Calculated properties

MS2 gives an atomically thin sheet of MoTe2 a calculated min. direct gap of 1.230 eV.
PBE predicts that alpha-quartz SiO2 in P3221 (+1% biaxial strain in the (0001) plane) has a calculated min. direct gap of 6.093 eV. Experimentally, unstrained SiO2 (P42/mnm) has an optical gap of 8.75 eV (single crystal, 290 K, optical absorption threshold).
HSE06@PBE predicts that GeCP2H5I3 in #38 has a calculated min. direct gap of 1.984 eV.
HSE06@PBE predicts that Pd3Nb2Se8 in #55 (-1% biaxial strain in the (001) plane) has a calculated min. direct gap of 1.185 eV.
PBEsol gives Si3CO8 in #5 (-0.75% biaxial strain in the (001) plane) a calculated min. direct gap of 5.869 eV.
PBE0@PBE predicts that antifluorite Mg2C (-2.4% uniaxial strain along [001]) has a calculated min. direct gap of 2.990 eV.
PBEsol gives SiC in #156 (+1.12% shear strain between [0001] and [1-100]) a calculated min. direct gap of 2.723 eV. Experimentally, unstrained SiC (cubic, F-43m) has a smallest direct gap of 6.0 eV (300 K).
PBE+D3(BJ) gives RbGeBrI2 in #8 (+3.6% uniaxial strain along [001]) a calculated min. direct gap of 0.938 eV.
HSE06@PBE gives LaAgO2 in #166 (+2% uniaxial strain along [0001]) a calculated min. direct gap of 4.590 eV.
MS2 predicts that calcite-type CdCO3 (+3% biaxial strain in the (0001) plane) has a calculated min. direct gap of 3.805 eV.
GLLB-SC gives HfSiO4 in #113 (at 5 GPa) a calculated min. direct gap of 6.113 eV.
PBE+D3(BJ) gives In2AlAs3 in #156 a calculated min. direct gap of 0.252 eV.
mBJ gives Y3AlO6 in #146 (-3.6% uniaxial strain along [11-20]) a calculated min. direct gap of 6.192 eV.
GW (G0W0@PBE) gives Ga2B2N3P in #156 a calculated min. direct gap of 1.996 eV.
HSE06@PBE gives Al2AsPO8 in #82 (+2.4% biaxial strain in the (001) plane, other dimensions held) a calculated min. direct gap of 6.557 eV.
MS2 predicts that GeTeO4 in #65 has a calculated min. direct gap of 1.613 eV.
GW (G0W0@LDA) gives rhombohedral CsGeCl3 in #160 (+0.75% uniaxial strain along [1-100]) a calculated min. direct gap of 3.736 eV.
PBE+SOC predicts that SbGaN2 in P3m1 has a calculated min. direct gap of 0.618 eV.
r2SCAN gives Sc2AlN3 in #164 a calculated min. direct gap of 2.285 eV.
rev-vdW-DF2 predicts that TlI-type AgCl has a calculated min. direct gap of 1.871 eV. As measured, AgCl (Fm-3m) has a smallest direct gap of 5.15 eV (single crystal, direct transition at zone centre).
GW (G0W0@PBE) predicts that Na2TaNbO6 in #146 has a calculated min. direct gap of 4.160 eV.
PBE predicts that cubic BaTiO3 in #221 (+2.4% biaxial strain in the (001) plane) has a calculated min. direct gap of 1.755 eV. As measured, unstrained BaTiO3 (Pm-3m) has a band gap of 3.41 eV (thermal gap from high-temperature equilibrium conductivity (above 600 C), conductivity minimum vs PO2).
rev-vdW-DF2 predicts that WSeTe in P-6m2 (+0.5% biaxial strain in the (0001) plane) has a calculated min. direct gap of 0.589 eV.
r2SCAN gives zinc-blende ZnS a calculated min. direct gap of 2.740 eV. As measured, ZnS (F-43m) has a band gap of 3.84 eV (β, zincblende).